1. rock-salt SnSe (Fm-3m): DFT (r2SCAN) bulk modulus B0 54 GPa; vs lab value: SnSe (alpha-SnSe, GeS type, orthorhombic Pnma): bulk modulus 31.1 GPa (synchrotron powder XRD in DAC)
2. KYF4 (R-3m): DFT-PBE bulk modulus B0 49 GPa
3. Mg2CdZn2S5 (Imm2): DFT-PBEsol bulk modulus B0 66 GPa
4. NiCd3 (Pm-3m), in the PdCd3 lattice: DFT (r2SCAN) bulk modulus B0 68 GPa
5. Li2InMg (Fm-3m), at 2 gigapascals: PET-OMat-S (machine-learned potential) bulk modulus B0 38 GPa
6. Ca2SiN2Cl2 (C2/m), at 2 gigapascals: PET-OMat-S (machine-learned potential) bulk modulus B0 52 GPa
7. CaB6 (Pm-3m): DFT-PBEsol bulk modulus B0 153 GPa; vs lab value: bulk modulus 170 GPa (powder, synchrotron XRD in a diamond anvil cell at room temperature)
8. Hf2Pd (I4/mmm): DFT-PBEsol bulk modulus B0 150 GPa